{"formula": "CdIrSn₂", "sg": "Cmcm, #63", "xc": "r2SCAN meta-GGA", "electronic DOS in a window of about ±0.2 eV centered on the Fermi energy [states/eV per atom]": 0.320}
{"formula": "FeCo₂PtNi₄", "sg": "Pmmm, #47", "xc": "r2SCAN+rVV10", "remark": "doubtful: it includes the strain energy of another functional's geometry", "formation energy from the elements [eV atom⁻¹]": -0.09}
{"formula": "TaRuCo₂", "sg": "I4/mmm, #139", "xc": "PET-OMat-S (machine-learned potential)", "V/N [Å³ per atom]": 13.0}
{"formula": "strontium hafnate", "sg": "P4mm, #99", "xc": "HSE06@PBE", "calculated minimum direct energy gap [eV]": 5.878, "experimental value": "SrHfO3 (Pnma): band gap 6.1 eV (film, spectroscopic ellipsometry)"}
{"formula": "Fe6Pt5Ni", "sg": "Immm", "xc": "DFT (PBEsol)", "frequency of the lowest Γ-point optical mode (negative values denote imaginary frequencies) [cm^-1]": 94.21}
{"formula": "AgAu₂In", "sg": "Cmc2₁, #36", "xc": "HSE06 hybrid DFT", "formation energy from the elements [eV atom⁻¹]": -0.09}
{"formula": "LAO", "sg": "P2₁/m, #11", "xc": "HSE06 hybrid DFT", "calculated minimum direct energy gap [eV]": 5.913, "modulus of rigidity (Hill average) [GPa]": 62.88, "isotropic Young's modulus in the Voigt–Reuss–Hill (VRH) scheme [GPa]": 161.8, "Voigt-Reuss-Hill Poisson ratio ν_VRH": 0.286, "longitudinal wave velocity of the polycrystalline aggregate [km/s]": 6.436, "speed of sound (shear waves, polycrystal) [km/s]": 3.523, "experimental value": "LaAlO3 (perovskite, R-3c): band gap 5.6 eV"}
{"formula": "Nb₅WCo₄", "sg": "P4/mmm, #123", "case": "uniaxial [001] strain of +1.5%", "xc": "SOGGA", "electronic DOS in a window of about ±0.2 eV centered on the Fermi energy [states/eV per atom]": 1.177, "E_strained − E_unstrained [meV per atom]": 2.619, "tension-positive uniaxial stress [GPa]": 3.723}